formula  space group  system  theory  remark  result  experimental value
GeSiO4  No. 113  +1.6% biaxial strain in the (001) plane  HSE06@PBE  -  theoretical energy band gap 4.91 eV  -
SnH3Cl  Cmc21  at 1 GPa  rev-vdW-DF2  -  cell volume per atom 16.4 Å³ per atom  -
FeAuBi4  No. 10  -  PBEsol  -  theoretical energy band gap 0.00 eV  -
Y3NiZn2Al3  P-62m  +2% uniaxial strain along [0001]  vdW-DF2  -  cell volume per atom 20.7 Å³ per atom  -
silver indium selenide  No. 166  -  WC  doubtful: it includes the strain energy of another functional's geometry  E_form -0.34 eV per atom  AgInSe2 (I-42d): formation enthalpy = -241.8 kJ/mol
FeAsP  No. 10  -  r2SCAN  -  conduction-band effective mass 1.26 m₀  -
FeCoPd5  No. 160  -  PET-OMat-S (machine-learned potential)  -  isotropic shear modulus μ (Hill approximation) 60.78 GPa; modulus of elasticity (Hill average) 161.4 GPa; C11 250.6 GPa; C12 118.3 GPa; C13 95.74 GPa; C33 283.9 GPa  -
HfFeRhIn  No. 129  -  RPA@r²SCAN  -  energy relative to the ordered F-43m structure -11.27 meV/atom  -
Sr2PbS3  Immm  -  TASK  -  conduction-band effective mass 0.27 m₀  -
CSe2  Pa-3  -  r²SCAN+rVV10  -  energy difference ΔE with respect to the R-3c phase 906.8 meV/atom  -
MnPt  Pmma  -  r2SCAN  -  magnetic moment per atom 0.00 μB per atom  -
barium vanadium sulfide  No. 221  at 4 GPa  r2SCAN  doubtful  cell volume per atom 20.4 Å³ per atom  BaVS3 (P63/mmc) at ambient pressure: volume = 21.97 Å³/atom (diffraction)